Computed values

Formula & Symmetry & observed & Method & V/N [Å³/atom] \\
\hline
trigonal DyCu2InO4 & No. 164 & - & r2SCAN meta-GGA & 15 \\
AgInHfTe$_{3}$ & P2$_{1}$/m & - & r²SCAN+rVV10 & 29 \\
CdMnCl$_{4}$ & R$\bar{3}$m & - & r²SCAN+U+rVV10 & 24 \\
cubic perovskite BaGeO$_{3}$ & Pm$\bar{3}$m & - & r2SCAN meta-GGA & 12 \\
NpPo & R$\bar{3}$m & - & r²SCAN+rVV10 & 33 \\
Li4NiCo3(PO4)4 & Pm & - & r²SCAN+U & 10 \\
Cs$_{2}$NaBiCl$_{6}$ & R$\bar{3}$ & Cs2NaBiCl6 (Fm-3m): volume = 31.87 Å³/atom (298 K, diffraction) & r²SCAN+rVV10 & 31 \\
Ti2PdCu & Pmmm & - & r2SCAN meta-GGA & 15 \\